First-principles data

Fe1 Li1 Se2 in P6₃mc, hexagonal | PBEsol | volume 16.2 Å³/atom
dehydroxylated pyrophyllite (Al₂Si₄O₁₁) | r2SCAN+D3(BJ) | volume 12.8 Å³/atom; vs experiment: volume 13.02 Å³/atom (diffraction)
Sc3VIr4 in R-3m | PBEsol | volume 15.6 Å³/atom
As4 B1 Ga4 P1 in Imm2, orthorhombic | HSE06 | volume 20.3 Å³/atom
F3 In1 K1 in R3, rhombohedral | LDA | volume 17.5 Å³/atom
ZrZn2Sb in I-4m2 | HSE06 | volume 18.7 Å³/atom
Re7 V2 in P3̄m1, trigonal, (0001) plane strained biaxially by -1.6% | PET-OMAD-S (machine-learned potential) | volume 14.0 Å³/atom
Se5 Ti3 in C2/c, monoclinic | GFN1-xTB (tight binding) | volume 20.4 Å³/atom
H9 Li2 Mg1 Ni3 in P3̄m1, trigonal, (0001) plane strained biaxially by +1.5% | r2SCAN | volume 7.0 Å³/atom
As1 K1 Na1 Rb1 in P6₃mc, hexagonal | r2SCAN | volume 34.2 Å³/atom
C2 Er1 Fe1 in Amm2, orthorhombic | SOGGA11 | volume 12.4 Å³/atom
Ag3 Al3 Sc1 Zr2 in Amm2, orthorhombic | PBEsol | volume 18.3 Å³/atom